Calculated properties

According to PET-OMAD-S (machine-learned potential), hexagonal Pt2Sn3 [P6_3/mmc] has a formation enthalpy of -0.53 eV per atom. According to HSE06@PBE, wurtzite CdTe [P6_3mc] (+3% biaxial strain parallel to (0001), zero out-of-plane strain) has a theoretical E_g^dir of 1.068 eV. As measured, CdTe (P63mc) has a band gap of 1.47 eV (film, UV-Vis absorption). At the r2SCAN level, monoclinic TiTaC2 [C2/m] (uniaxially strained by +2.25% along [001], zero transverse strain) shows a theoretical bandgap energy of 0.00 eV. According to PBE, orthorhombic CaMgSi [Pnma] (uniaxially strained by +2.4% along [001], zero transverse strain) (remark: without LO-TO splitting) has a maximum zone-center phonon frequency (no LO-TO splitting) of 278 cm^-1. At the MACE-MPA-0 (machine-learned potential) level, cubic NaBiZr2O6 [Fm-3m] shows a K_0 of 162 GPa. At the LDA level, cubic YCu4In [F-43m] shows a mean atomic volume of 14.6 Å^3/atom. At the r2SCAN level, SrCr2F10 [C2] shows a magnetic moment of 0.00 μB/atom. According to PBE, tetragonal MnFe4B2Si [I4/mcm] has a max. atomic spin moment m_s of 2.150 μB. According to PBEsol, a sheet of HfO2 has an ionization potential (IP) of 7.96 eV. At the WC level, Pt2GeSi [P4/mmm] (on the lattice of Ni2GeSi) shows an average DOS within approximately ±0.2 eV of the Fermi level of 0.346 states/eV per atom and an average Fermi velocity of 8.489 10⁵ m/s. According to HSE06@PBE, KLiNb2Se4 [P-3m1] (+3% uniaxial strain along [11-20], other dimensions held) has a theoretical bandgap energy of 0.97 eV. According to r2SCAN, orthorhombic AuSn8Sb [C222] has a mean atomic volume of 27.6 Å^3/atom. At the MACE-MPA-0 (machine-learned potential) level, monoclinic GaTaO4 [C2] shows a frequency of the lowest Γ-point optical mode (negative values denote imaginary frequencies) of 40.54 cm^-1. At the PBE level, HfZr2TiO8 [C222] (-1% biaxial strain in the (001) plane) (remark: doubtful) shows a harmonic average of the effective mass of holes over crystal directions of 2.734 m_e. According to PBEsol, hexagonal Mg2Ni [P6_222] (biaxially strained by -1.2% in the (10-10) plane) has a lattice constant c of 12.90 angstrom, a D_calc of 3.633 g/cc, an average distance from each atom to its closest neighbor of 2.601 angstrom, a minimum first-shell distance around Ni of 2.541 angstrom, a longest Ni bond length in the first coordination shell of 2.662 angstrom and a perpendicular strain ε_⊥ along the (10-10) normal of 0.768 %. As measured, unstrained Mg2Ni (Mg2Ni type, P6222) has a density of 3.46 g/cm³. As measured, unstrained Mg2Ni (P6222) has a = 5.205, c = 13.236 Å. According to PBE, orthorhombic SrZnH2F2 [Cmmm] (remark: doubtful: it includes the strain energy of another functional's geometry) has a formation enthalpy of -1.48 eV per atom. At the CHGNet 0.3.0 (machine-learned potential) level, Ti3Pt [Pm-3n] shows a mean atomic volume of 16.0 Å^3/atom. Experiment gives it a volume of 15.91 Å³/atom (diffraction). According to HSE06@PBE, orthorhombic ordered Ga0.2Al0.8P [Imm2] has a theoretical bandgap energy of 2.28 eV. According to PBE, tetragonal PbSrNb2O6 [I-42m] has a mean atomic volume of 13.5 Å^3/atom. According to LDA, alpha-Ga2O3 [R-3c] (remark: doubtful: it includes the strain energy of another functional's geometry) has a formation enthalpy of -2.13 eV per atom. Experiment gives Ga2O3 (C2/m) a formation enthalpy of -1080 kJ/mol, or -2.24 eV/atom (298 K). According to PBE, tetragonal PtOS [P4/nmm] (in the ZrOS lattice) has a theoretical bandgap energy of 0.00 eV. According to PBEsol, trigonal Ti2Si3C5 [P3m1] (under an applied pressure of 2 GPa) has a theoretical E_g^dir of 1.218 eV. At the SevenNet-0 (machine-learned potential) level, cubic BaF2 shows a formation enthalpy of -3.88 eV per atom. Experimentally, BaF2 (Fm-3m) has a formation enthalpy of -4.147 eV/atom (single crystal, 298 K). According to MACE-MPA-0 (machine-learned potential), Ti4Ru5Ni [P4/mmm] has a frequency of the lowest Γ-point optical mode (negative values denote imaginary frequencies) of 64.67 cm^-1.